First-principles data

| formula | space group | case | method | remark | result | measured |
|---|---|---|---|---|---|---|
| SnHfScN | P-3m1 | - | PET-OMAD-S (machine-learned potential) | - | lowest optical phonon at the zone centre (negative if imaginary) 59.04 cm⁻¹ | - |
| Ni$_4$Sc$_2$BCSi$_2$ | Amm2 | - | vdW-DF3-opt2 | - | calculated band gap 0.00 eV | - |
| ordered Cs$_{0.25}$K$_{0.75}$H | I4/mmm | - | DD-r2SCANH | - | calculated smallest direct gap 5.280 eV | - |
| Cu$_2$LaMgP$_2$ | P-3m1 | - | PET-OMat-S (machine-learned potential) | - | bulk modulus 90 GPa | - |
| AlGa$_3$In$_2$N$_6$ | P3m1 | - | PET-MAD-S 1.6 (machine-learned potential) | - | lowest optical phonon at the zone centre (negative if imaginary) 59.17 cm⁻¹; mean lattice thermal conductivity at 300 K 73.62 W/(m K); lattice thermal conductivity across the c axis at 300 K 85.81 W/(m K); lattice thermal conductivity along the c axis at 300 K 49.23 W/(m K); mean lattice thermal conductivity at 300 K with a single isotope of each element 78.75 W/(m K) | - |
| Mg$_3$BeSe$_2$Te$_2$ | Pmm2 | - | r²SCAN | - | lattice constant a 4.191 Å; lattice constant b 4.233 Å; lattice constant c 12.25 Å; density 3.783 g/cm³; mean distance to the nearest neighbour 2.562 Å | - |
| HfRb$_2$Cl$_2$I$_4$ | C2/m | uniaxial strain ∥ [100]: +0.5% | HSEsol | - | calculated band gap 3.25 eV | - |
| cotunnite HfO2 | Pnma | -1% uniaxial strain along [010] | r²SCAN | without LO-TO splitting | top optical phonon 709 cm⁻¹ | unstrained HfO2 (P21/c): highest zone-centre phonon 773 cm⁻¹ (Raman scattering) |